Calculated properties

formula, symmetry, case, method, volume [Å³ per atom], observed
rock-salt hafnium monocarbide, "Fm3̄m, cubic", under 16 GPa, r2SCAN, 12, -
STeZn₂, "P3m1, trigonal", -, PBE, 25, -
Ruddlesden-Popper barium orthostannate, -, -, PET-MAD-S 1.6 (machine-learned potential), 16, volume = 16.17 Å³/atom (diffraction)
CaC₂ (calcium acetylide), "I4/mmm, tetragonal", -, PBEsol, 15, CaC2 (P-1): volume = 16.32 Å³/atom (diffraction)
Ru₂Si₂Y, "I4/mmm, tetragonal", -, PBE, 17, -
zinc-blende CdS, F-43m, -0.75% biaxial strain in the (111) plane, PET-MAD-S 1.6 (machine-learned potential), 25, unstrained CdS (F-43m): volume = 24.81 Å³/atom (diffraction)
cubic lithium iodide, -, -, rev-vdW-DF2, 27, volume = 27.00 Å³/atom (diffraction)
WC-type zirconium monotelluride, -, -, PBE, 24, volume = 23.63 Å³/atom (diffraction)
vacancy-ordered double perovskite cesium hexachlorostannate(IV), -, +0.5% equibiaxial strain in (001), r2SCAN, 32, unstrained Cs2SnCl6 (Fm-3m): volume = 30.78 Å³/atom (diffraction)
B₆HfTi₂, "R3̄m, rhombohedral", -, PET-OMAD-S (machine-learned potential), 9, -
fcc elemental silver, -, -, PBE, 18, "volume = 17.05 Å³/atom (293 K, diffraction)"
fcc calcium, "Fm3̄m, cubic", +1% equibiaxial strain in (111), MEAM (force field), 44, "unstrained Ca (Fm-3m): volume = 43.63 Å³/atom (299 K, diffraction)"
Ga2AlN3, I-4m2, -, rSCAN, 11, -
ScNi2, Fd-3m, -, PBEsol, 13, volume = 13.84 Å³/atom (diffraction)
sphalerite (zinc(II) sulfide), -, -, PET-OMAD-S (machine-learned potential), 19, volume = 20.51 Å³/atom (diffraction)
AuSb₂ (gold diantimonide), "Pa3̄, cubic", -, LDA, 25, volume = 24.60 Å³/atom (diffraction)
Mo₂TaW, "P2/m, monoclinic", -, PBEsol, 16, -
SnO₂ (stannic oxide), "Cc, monoclinic", -, MACE-MPA-0 (machine-learned potential), 23, SnO2 (P42/mnm): volume = 11.92 Å³/atom (diffraction)
B2 YZn, "Pm3̄m, cubic", +3% [001] uniaxial strain, r2SCAN, 23, unstrained YZn (Pm-3m): volume = 22.56 Å³/atom (diffraction)
B1 scandium mononitride, -, -, LDA, 11, volume = 10.94 Å³/atom (diffraction)
Cs₃I₄Rb, "Pm3̄m, cubic", -, PET-OMAD-S (machine-learned potential), 54, -
AlN₂Sc, "P4/nmm, tetragonal", -, PBEsol, 10, -
C (carbon), "R3̄m, rhombohedral", under 4 GPa, r²SCAN+rVV10, 8, "C (Fd-3m) at ambient pressure: volume = 5.67 Å³/atom (293 K, diffraction)"
wurtzite cadmium telluride, "P6₃mc, hexagonal", -, PBE+D3(BJ), 34, CdTe (F-43m): volume = 34.01 Å³/atom (diffraction)